Calculated properties

r2SCAN run on NiS2 (Pnnm) finished: V/N = 15.6 Å³/atom; vs experiment: NiS2 (Pa-3): volume 15.32 Å³/atom (295 K, diffraction)
r2SCAN run on CoNiAl2 (P4/mmm) finished: V/N = 11.6 Å³/atom
r2SCAN run on Ni2PdF6 (P4_2/mnm) finished: V/N = 12.0 Å³/atom
r2SCAN+rVV10 run on CsInGe2Te6 (P1) finished: V/N = 36.6 Å³/atom
r2SCAN run on MgPd5Bi (P4/mmm) finished: V/N = 17.4 Å³/atom
r2SCAN+rVV10 run on UO2(SeO3) (P2_1/m) finished: V/N = 14.8 Å³/atom; vs experiment: volume 15.22 Å³/atom (diffraction)
PBE run on Na2Ca2O3 (I4_1md) finished: V/N = 17.0 Å³/atom
r2SCAN run on BaY3H6 (P4mm) finished: V/N = 16.2 Å³/atom
r2SCAN run on MgRh2Bi (Fm-3m) finished: V/N = 16.9 Å³/atom
r2SCAN run on KCdAs (P4/nmm) finished: V/N = 27.6 Å³/atom
r2SCAN+U run on CoSiO3 (R-3) finished: V/N = 9.0 Å³/atom; vs experiment: CoSiO3 (Pbca): volume 10.62 Å³/atom (diffraction)
r2SCAN+rVV10 run on AlPS4 (I-4) finished: V/N = 22.1 Å³/atom; vs experiment: AlPS4 (P222): volume 23.99 Å³/atom (diffraction)
PBE run on Y2ScB4N (R-3m) finished: V/N = 11.9 Å³/atom
r2SCAN run on NaCl3 (R-3m) finished: V/N = 28.9 Å³/atom
r2SCAN+U run on Rb2GeO3 (P-1) finished: V/N = 19.0 Å³/atom; vs experiment: Rb2GeO3 (P21/c): volume 19.72 Å³/atom (diffraction)
PBE run on TaON (Pca2_1), no spin finished: V/N = 10.6 Å³/atom; vs experiment: TaON (P21/c): volume 10.66 Å³/atom (diffraction)